Simulation summary

Compound, Symmetry, Case, Theory, Remark, Result, measured
KF, "Pm-3m, no. 221", -, MS2, -, calculated widest gap near the Fermi level 7.021 eV; calculated gap between filled and empty levels 7.021 eV, "KF (NaCl structure, Fm-3m): band gap = 11.0 eV (approximate value)"
Ag2CdSiS4, "Pmn21, no. 31", "Bi(S) (site 1 of 3), 1 out of 16", TASK, -, calculated widest gap near the Fermi level 0.803 eV; calculated gap between filled and empty levels 0.803 eV, "undoped Ag2CdSiS4 (Pmn21): band gap = 2.56 eV (powder, diffuse reflectance)"
Ru5Ir6Co, "Immm, no. 71", -, PET-OMat-S (machine-learned potential), -, formation energy -0.01 eV per atom, -
ordered Cd0.2Zn0.8O, "I-4, no. 82", "(100) surface, thickness t = 3.7 Å", r2SCAN, -, calculated band gap 1.63 eV, -
layered perovskite Sr2RuO4, I4/mmm, "Na substituting for Sr, 1 in 10", PBEsol, -, density of states within about 0.4 eV of the Fermi level 0.466 states/eV per atom, -
BaLaNO, Pmc21, "neutral N vacancy, 32-atom cell, from the pure elements", HSE06, doubtful: it includes the strain energy of another functional's geometry, formation energy 2.50 eV, -
ZrNb2MoS8, "P3m1, no. 156", "Mo(Nb)× (site 2 of 2), 36-atom simulation cell", HISS, doubtful, net spin moment of the cell 4.01 μB, -
ordered Mg0.5Cd0.125Zn0.375O, "P3m1, no. 156", "Cu(i)×, 48-atom supercell, referenced to the pure elements", r²SCAN+D3(BJ), -, formation energy 2.64 eV, -
Ga6PAs4Sb, "Cm, no. 8", "Ga(i)×, 36-atom supercell, referenced to the pure elements", r2SCAN, doubtful, formation energy 2.60 eV, -
W2MoSeS3Te2, Cm, -, rev-vdW-DF2, -, hole mass (harmonic mean over directions) 0.939 m_e; energy of mixing from W2MoS4Te2 and W2MoSe4Te2 in the Cm structure -6.390 meV/atom, -
Ca3MgAg2, "P4/mmm, no. 123", "Vac(Mg)×, 24-atom supercell, referenced to the pure elements", HSE06, doubtful: it includes the strain energy of another functional's geometry, formation energy 0.65 eV, -
RuNi3SiGe, "Pm, no. 6", -, PET-OMat-S (machine-learned potential), -, bulk modulus 192 GPa, -
AgAl, "C2/m, no. 12", "(100) surface, thickness t = 12.2 Å", r²SCAN+D3(BJ)+SOC, -, work function 4.41 eV, -
SrPdAgSi2, "I-4m2, no. 119", -, r²SCAN+rVV10, doubtful: it includes the strain energy of another functional's geometry, formation energy -0.52 eV per atom, -
CuO2Br, -, "(11-20)-oriented film, film thickness ~9 Å, plane indexed on the ordered lattice, Ni replacing the outermost Cu atoms", BLYP, -, density of states within about 0.2 eV of the Fermi level 0.670 states/eV per atom; spin polarisation near the Fermi level -3.97 %; largest spin moment on one atom 0.842 μB, -
Y5Rh2Pd, Fmmm, "neutral Y-on-Rh antisite, 32-atom cell", r2SCAN, -, mean outward shift of the defect site's first shell of neighbours 0.184 Å; largest shift of a host atom 0.254 Å, -